With PET-OMat-S (machine-learned potential), we obtain for tetragonal Re<sub>6</sub>SnGeC<sub>2</sub> (P4/mmm) a ΔH<sub>f</sub> of 0.51 eV/atom.
Calculations on rhombohedral PbSiP<sub>2</sub> (R3m) with r²SCAN+rVV10 yield a ΔH<sub>f</sub> of 0.01 eV/atom.
Calculations on orthorhombic Sr<sub>2</sub>Hf<sub>2</sub>SiCl<sub>5</sub> (Immm) with PBE (remark: doubtful: it includes the strain energy of another functional's geometry) yield a ΔH<sub>f</sub> of -1.53 eV/atom.
With PET-OMat-S (machine-learned potential), we obtain for Nb4VN5 (R-3m) a ΔH<sub>f</sub> of -0.92 eV/atom.
With r2SCAN, we obtain for sodalite-type MgO a ΔH<sub>f</sub> of -2.77 eV/atom. Experiment gives MgO (Fm-3m) a formation enthalpy of -601.7 kJ/mol (298 K, Kubaschewski thermochemical tables).
With optB86b-vdW, we obtain for trigonal WReS<sub>4</sub> (P-3m1) a ΔH<sub>f</sub> of -0.69 eV/atom.
With PBE, we obtain for monoclinic W<sub>3</sub>NbS<sub>4</sub>Te<sub>4</sub> (Pm) (remark: doubtful: it includes the strain energy of another functional's geometry) a ΔH<sub>f</sub> of -0.42 eV/atom.
Calculations on trigonal TiSi<sub>2</sub>C<sub>3</sub> (P3m1) with rev-vdW-DF2 yield a ΔH<sub>f</sub> of 0.43 eV/atom.
With PBE, we obtain for Pt3In3BC (Amm2) a ΔH<sub>f</sub> of 0.25 eV/atom.
With PBEsol, we obtain for trigonal Al<sub>2</sub>NP (P3m1) (remark: doubtful: it includes the strain energy of another functional's geometry) a ΔH<sub>f</sub> of -0.71 eV/atom.
With rev-vdW-DF2, we obtain for orthorhombic GeSe<sub>2</sub> (Fdd2) a ΔH<sub>f</sub> of -0.20 eV/atom. As measured, GeSe2 (P21/c) has a formation enthalpy of -102 kJ/mol (by combustion calorimetry in fluorine).
Calculations on cubic BaSrZrPbO<sub>6</sub> (F-43m) with SevenNet-l3i5 (machine-learned potential) yield a ΔH<sub>f</sub> of -2.44 eV/atom.
With SevenNet-0 (machine-learned potential), we obtain for tetragonal PbLa<sub>2</sub>Cu<sub>2</sub>O<sub>6</sub> (I4/mmm) a ΔH<sub>f</sub> of -1.95 eV/atom.
With MACE-MPA-0 (machine-learned potential), we obtain for rock-salt ZrC (Fm-3m) a ΔH<sub>f</sub> of -0.88 eV/atom. Experiment gives it a formation enthalpy of -207.1 kJ/mol (298 K).
With PBEsol, we obtain for monoclinic ordered MgTe<sub>0.5</sub>S<sub>0.5</sub> (Cm) a ΔH<sub>f</sub> of -1.10 eV/atom.
With PBE, we obtain for monoclinic In<sub>4</sub>P<sub>2</sub>AsSb (Pm) (remark: doubtful: it includes the strain energy of another functional's geometry) a ΔH<sub>f</sub> of -0.18 eV/atom.